First-principles data

Hg4Se3S (Amm2) by DFT-PBEsol (remark: without LO-TO splitting) → maximum zone-center phonon frequency (no LO-TO splitting) 239 cm-1
tetragonal Rb<sub>2</sub>FeBr<sub>4</sub> (I4/mmm) by DFT-PBEsol (remark: not the ground state; without LO-TO splitting) → maximum zone-center phonon frequency (no LO-TO splitting) 166 cm-1
cubic MoNiAl<sub>2</sub> (Fm-3m), under biaxial strain of +3% in the (001) plane, other dimensions fixed by DFT (LDA) (remark: without LO-TO splitting) → maximum zone-center phonon frequency (no LO-TO splitting) 306 cm-1
monoclinic In<sub>2</sub>Al (C2/m), using the In<sub>2</sub>Sn cell parameters by PET-OMAD-S (machine-learned potential) (remark: doubtful: it relaxed to a cell whose proportions differ from the given one's by over 8%; without LO-TO splitting) → maximum zone-center phonon frequency (no LO-TO splitting) 153 cm-1
Li2AlRhO4 (P2/m) by DFT-PBEsol (remark: without LO-TO splitting) → maximum zone-center phonon frequency (no LO-TO splitting) 620 cm-1
delta-GaSe (P63mc), +2% uniaxial strain along [1-100], other dimensions held by PET-OMat-S+D3(BJ) (machine-learned potential) (remark: without LO-TO splitting) → maximum zone-center phonon frequency (no LO-TO splitting) 296 cm-1; vs experiment: unstrained GaSe (epsilon (2H) layered polytype, P-6m2): highest zone-centre phonon = 307.1 cm⁻¹ (294 K, Raman scattering)
tetragonal MoRh<sub>3</sub>Ga<sub>2</sub> (P4/mmm) by HSEsol (remark: without LO-TO splitting) → maximum zone-center phonon frequency (no LO-TO splitting) 264 cm-1
orthorhombic Li<sub>2</sub>Ga (Cmcm) by SevenNet-0 (machine-learned potential) (remark: without LO-TO splitting) → maximum zone-center phonon frequency (no LO-TO splitting) 344 cm-1
tetragonal Be<sub>2</sub>Mg<sub>2</sub>OTe<sub>3</sub> (P-4m2) by DFT-r2SCAN (remark: without LO-TO splitting) → maximum zone-center phonon frequency (no LO-TO splitting) 542 cm-1
tetragonal CsCuC<sub>2</sub> (P4<sub>2</sub>/mmc), +0.75% [110] uniaxial strain by DFT-PBEsol (remark: without LO-TO splitting) → maximum zone-center phonon frequency (no LO-TO splitting) 1951 cm-1; vs experiment: unstrained CsCuC2 (P42/mmc): highest zone-centre phonon = 1945 cm⁻¹ (powder, Raman)
monoclinic CdAt<sub>3</sub> (C2) by DFT-r2SCAN (remark: without LO-TO splitting) → maximum zone-center phonon frequency (no LO-TO splitting) 135 cm-1
trigonal In<sub>2</sub>GaAlP<sub>4</sub> (P3m1) by PET-OMAD-S (machine-learned potential) (remark: without LO-TO splitting) → maximum zone-center phonon frequency (no LO-TO splitting) 425 cm-1
rhombohedral SrNiCl<sub>6</sub> (R-3m) by PET-MAD-S 1.6 (machine-learned potential) (remark: without LO-TO splitting) → maximum zone-center phonon frequency (no LO-TO splitting) 349 cm-1
rhombohedral Ti<sub>2</sub>Mn<sub>3</sub>Fe (R-3m), using the Sc<sub>2</sub>Mn<sub>3</sub>Fe cell parameters by SevenNet-0 (machine-learned potential) (remark: without LO-TO splitting) → maximum zone-center phonon frequency (no LO-TO splitting) 248 cm-1
PtAu2 (C2/m) by SevenNet-l3i5 (machine-learned potential) (remark: without LO-TO splitting) → maximum zone-center phonon frequency (no LO-TO splitting) 135 cm-1
Cu3Au-type NbIr<sub>3</sub>, 2 GPa by DFT-HSE06 (remark: without LO-TO splitting) → maximum zone-center phonon frequency (no LO-TO splitting) 183 cm-1
rhombohedral BaCaPtAl (R3m) by DFT-PBEsol (remark: without LO-TO splitting) → maximum zone-center phonon frequency (no LO-TO splitting) 303 cm-1
monoclinic CoZnSi (P2<sub>1</sub>/m) by SevenNet-0 (machine-learned potential) (remark: without LO-TO splitting) → maximum zone-center phonon frequency (no LO-TO splitting) 426 cm-1
TaNi2Al (Fm-3m) by DFT-PBEsol (remark: without LO-TO splitting) → maximum zone-center phonon frequency (no LO-TO splitting) 303 cm-1
tetragonal LaScPt<sub>2</sub>Zn (I-4m2) by PET-OMAD-S (machine-learned potential) (remark: without LO-TO splitting) → maximum zone-center phonon frequency (no LO-TO splitting) 235 cm-1
Fr2NaGaCl5F (I4mm), +5.4% shear strain between [110] and [001] by r²SCAN+D3(BJ)-ATM (remark: without LO-TO splitting) → maximum zone-center phonon frequency (no LO-TO splitting) 454 cm-1
rhombohedral SbInSe<sub>2</sub> (R3m), using the AlInSe<sub>2</sub> cell parameters by PET-OMAD-S (machine-learned potential) (remark: without LO-TO splitting) → maximum zone-center phonon frequency (no LO-TO splitting) 194 cm-1
Sb2Al3As5 (I-4m2), at 3 GPa by GAM (remark: without LO-TO splitting) → maximum zone-center phonon frequency (no LO-TO splitting) 374 cm-1
CdZn3S2Te2 (R3m) by DFT-r2SCAN (remark: without LO-TO splitting) → maximum zone-center phonon frequency (no LO-TO splitting) 327 cm-1
hexagonal CrN (chromium(III) nitride) (P6<sub>3</sub>mc) by DFT-r2SCAN (remark: without LO-TO splitting) → maximum zone-center phonon frequency (no LO-TO splitting) 710 cm-1; vs experiment: CrN (Fm-3m): highest zone-centre phonon = 403 cm⁻¹ (film, 300 K, far-infrared ellipsometry)
tetragonal Hf<sub>4</sub>RhIn (P4/mmm) by PET-OMAD-S (machine-learned potential) (remark: without LO-TO splitting) → maximum zone-center phonon frequency (no LO-TO splitting) 158 cm-1
cubic FrCdCl<sub>3</sub> (Pm-3m), [110], [001] shear strain component = +1.5% by SG4 (remark: without LO-TO splitting) → maximum zone-center phonon frequency (no LO-TO splitting) 222 cm-1
orthorhombic InGa<sub>2</sub>P<sub>3</sub> (Cmc2<sub>1</sub>), (100)-plane biaxial strain: +1.2% by DFT-PBEsol (remark: without LO-TO splitting) → maximum zone-center phonon frequency (no LO-TO splitting) 369 cm-1
monoclinic In<sub>2</sub>GaAsPSb (Cm), [100], [010] shear strain component = +3.38% by DFT-PBEsol (remark: without LO-TO splitting) → maximum zone-center phonon frequency (no LO-TO splitting) 336 cm-1
rhombohedral In<sub>2</sub>PAs (R3m) by N12 (remark: without LO-TO splitting) → maximum zone-center phonon frequency (no LO-TO splitting) 328 cm-1
tetragonal Na<sub>2</sub>MoOF<sub>5</sub> (I4mm) by BEEF-vdW (remark: without LO-TO splitting) → maximum zone-center phonon frequency (no LO-TO splitting) 924 cm-1
trigonal Na<sub>3</sub>In<sub>3</sub>SeS<sub>5</sub> (P31m), 1.5 GPa by DFT-r2SCAN (remark: without LO-TO splitting) → maximum zone-center phonon frequency (no LO-TO splitting) 290 cm-1